Compound, Space group, Case, measured, Theory, Remark, Computed band gap [eV]
tetragonal Ir₃RhCo₄Al₈ intermetallic, P4/mmm, -, -, r2SCAN, doubtful, 0.00
Cd2SnS2Se, P3m1, "(11-20) surface, 9.9 Å film", -, PBEsol, -, 0.25
monoclinic magnesium cadmium telluride MgCdTe₂, Cm, "(010)-oriented surface, thickness t = 11.4 Å", -, PBEsol, -, 1.86
ZrCoSi, Pnma, "(100) surface, 16.0 Å film", -, r2SCAN, -, 0.00
PuGe3, Pm-3m, -, -, PBEsol+D3(BJ), not the ground state, 0.00
Ti2MoFe, P4/mmm, -, -, HISS, -, 0.00
tetragonal InGaBi₂ intermetallic, I4̄2d, "(110)-oriented surface, thickness t = 9.2 Å", -, LDA, -, 0.23
orthorhombic NbRu₂NiAl₂ intermetallic, Amm2, -, -, HSE06, -, 0.00
V8Sn, I4/mmm, "(101) surface, 11.5 Å film", -, N12, -, 0.00
tetragonal Mo₄Rh₅Zn intermetallic, P4/mmm, "(110)-oriented surface, thickness t = 3.9 Å", -, HSE06, -, 0.00
rhombohedral La₄ZnAl₂ intermetallic, R3̄m, "(101̄1)-oriented surface, thickness t = 4.5 Å", -, rev-vdW-DF2, -, 0.00
As2O3, C2, -, "As2O3 (monoclinic, P21/c): band gap 4.0 eV", HSE06+D3, -, 4.69
rhombohedral potassium calcium bromide KCaBr₃, R3̄, "(0001)-oriented surface, thickness t = 14.3 Å", -, WC, -, 4.30
Sr4Bi2O, I4mm, -, -, LDA, -, 0.85
monoclinic La4 P1 Pd1 S2, P2/m, -, -, HSE06, -, 0.00
CuAg3O4, Fmmm, -, -, HSE06, doubtful: it relaxed to a cell whose proportions differ from the given one's by over 8%, 0.40
monoclinic sodium tantalum bromide NaTaBr₆, C2/m, -, -, r2SCAN+D3(BJ), -, 2.19
monoclinic Ba₂Mg₂ScBi₄ intermetallic, C2/m, "(001)-oriented surface, thickness t = 21.6 Å", -, HSE06, -, 0.00
MgCdHg3Te5, Imm2, "(010) surface, 4.6 Å film", -, HSE06, -, 2.20
Au8Al, I4/mmm, -, -, r2SCAN, -, 0.00
CaCoSi, P4/nmm, -, -, LDA, -, 0.00
monoclinic potassium mercury selenide KHgSe, C2/m, "(001)-oriented surface, thickness t = 7.2 Å", -, HSE06@PBE, -, 1.50
NaLi3NpO5, Cm, -, -, HSE06, -, 3.87
Sr2Ag3In6, P-62m, "(10-10) surface, 14.6 Å film", -, AM05, -, 0.00
cubic TaCoNiAl intermetallic, F4̄3m, "(110)-oriented surface, thickness t = 6.3 Å", -, HSE06, -, 0.00
Nb2AlC MAX phase, P63/mmc, -, "band gap 0 eV (a metal, no gap)", MS0, -, 0.00
rhombohedral BaCa₂Mg₂Sn₂ intermetallic, R3̄m, -, -, HISS, -, 0.00
monoclinic mercury zinc sulfide HgZn₂S₃, P2₁, "(110)-oriented surface, thickness t = 11.4 Å", -, LDA, -, 1.47
tetragonal Mg₃Ru intermetallic, I4/mmm, "(100)-oriented surface, thickness t = 4.1 Å", -, HSE06, -, 0.00
orthorhombic scandium zirconium phosphide ScZr₂P, Cmcm, -, -, MS-PBEl, -, 0.00
monoclinic niobium vanadium carbide Nb₂VC₂, C2/m, "(001)-oriented surface, thickness t = 22.1 Å", -, HISS, -, 0.00
hexagonal zirconium gallium antimonide Zr₆GaSb₂, P6̄2m, -, -, HISS, -, 0.00